Computed values

Task: estimate the HSE06@PBE result for a neutral S vacancy (site 4 of 6) in Mg3CdHg5Zn3S12 in P31m (24-atom cell).
Answer: computed maximum gap around the Fermi energy 2.084 eV and computed HOMO-LUMO energy gap ΔE$_{HL}$ 2.084 eV

Task: estimate the HSEsol result for galena (lead sulfide).
Answer: computed maximum gap around the Fermi energy 0.908 eV and computed HOMO-LUMO energy gap ΔE$_{HL}$ 0.908 eV
In the lab, it shows a band gap of 0.41 eV (bulk).

Q: What does HSEsol give for Ag substituting for Li (site 1 of 2) in Li2GaAlO4 in C2221 (1 in 8)?
A: The computed maximum gap around the Fermi energy is 4.036 eV and the computed HOMO-LUMO energy gap ΔE$_{HL}$ is 4.036 eV.

Task: estimate the SCAN result for neutral V$_{\mathrm{Al}}$ in AlBN$_{2}$ in P$\bar{4}$m2, tetragonal (32-atom cell).
Answer: computed maximum gap around the Fermi energy 2.009 eV and computed HOMO-LUMO energy gap ΔE$_{HL}$ 0.362 eV

Task: estimate the DFT-PBEsol result for Al$_{\mathrm{Si}}$ (site 1 of 4) in GeSi$_{2}$N$_{4}$ in Pm, monoclinic (1 in 8) (remark: doubtful: the moment doesn't fit the electron count, so bands are partly filled on this k-mesh).
Answer: computed maximum gap around the Fermi energy 3.449 eV and computed HOMO-LUMO energy gap ΔE$_{HL}$ 0.000 eV

Task: estimate the DFT-r2SCAN result for K3TaNb2O9 in Amm2.
Answer: computed maximum gap around the Fermi energy 2.449 eV and computed HOMO-LUMO energy gap ΔE$_{HL}$ 2.449 eV

Task: estimate the DFT (LDA) result for ordered Sn$_{1.5}$Ge$_{1.5}$N$_{4}$ in P$\bar{6}$, hexagonal.
Answer: computed maximum gap around the Fermi energy 0.725 eV and computed HOMO-LUMO energy gap ΔE$_{HL}$ 0.725 eV

Q: What does PBE0 give for Al$_{\mathrm{Ga}}$ (site 2 of 4) in ordered In$_{0.2}$Ga$_{0.8}$Sb in Cm, monoclinic (1 in 12)?
A: The computed maximum gap around the Fermi energy is 1.398 eV and the computed HOMO-LUMO energy gap ΔE$_{HL}$ is 1.398 eV.

Q: What does HSE06@PBE give for a neutral Mg-on-Zn antisite in MgZnO2 in R-3m (28-atom cell)?
A: The computed maximum gap around the Fermi energy is 4.327 eV and the computed HOMO-LUMO energy gap ΔE$_{HL}$ is 4.327 eV.
Experiment gives MgZnO2 (alloy, P63mc) a band gap of 4.5 eV (film).

Q: What does HSE06@PBE give for Re$_{\mathrm{Nb}}$ (site 2 of 2) in LaYNb$_{2}$O$_{8}$ in C2, monoclinic (1 in 4)?
A: The computed maximum gap around the Fermi energy is 2.294 eV, the computed HOMO-LUMO energy gap ΔE$_{HL}$ is 2.278 eV, the total spin moment m$_{s}$ of the cell is 2 μ_B and the maximum spin magnetic moment on a single atom is 1.349 μ_B.

Task: estimate the HSE06+D3(BJ) result for neutral V$_{\mathrm{P}}$ in ordered AlP$_{0.5}$As$_{0.5}$ in R3m, rhombohedral (28-atom cell).
Answer: computed maximum gap around the Fermi energy 1.425 eV, computed HOMO-LUMO energy gap ΔE$_{HL}$ 0.000 eV, total spin moment m$_{s}$ of the cell 1 μ_B and maximum spin magnetic moment on a single atom 0.057 μ_B

Q: What does DFT-PBE give for a 2D slab of MoSTe?
A: The computed maximum gap around the Fermi energy is 1.023 eV and the computed HOMO-LUMO energy gap ΔE$_{HL}$ is 1.023 eV.

Q: What does DFT-PBEsol give for scandium aluminate in R3c, rhombohedral?
A: The computed maximum gap around the Fermi energy is 4.742 eV and the computed HOMO-LUMO energy gap ΔE$_{HL}$ is 4.742 eV.

Q: What does DFT-HSE06 give for layered lithium niobite?
A: The computed maximum gap around the Fermi energy is 2.460 eV and the computed HOMO-LUMO energy gap ΔE$_{HL}$ is 2.460 eV.

Q: What does PBE+D3(BJ) give for Cl$_{\mathrm{S}}$ (site 1 of 2) in ReSSe in P$\bar{1}$, triclinic (8.33% Cl)?
A: The computed maximum gap around the Fermi energy is 1.009 eV and the computed HOMO-LUMO energy gap ΔE$_{HL}$ is 0.000 eV.
In the lab, undoped ReSSe (alloy, P-1) shows an optical gap of 1.39 eV (exciton peak in optical absorption).

Q: What does DFT-PBEsol give for Y$_{\mathrm{Hf}}$ (site 1 of 2) in ordered Hf$_{0.75}$Zr$_{0.25}$O$_{2}$ in Amm2, orthorhombic (1 in 6)?
A: The computed maximum gap around the Fermi energy is 3.691 eV and the computed HOMO-LUMO energy gap ΔE$_{HL}$ is 0.210 eV.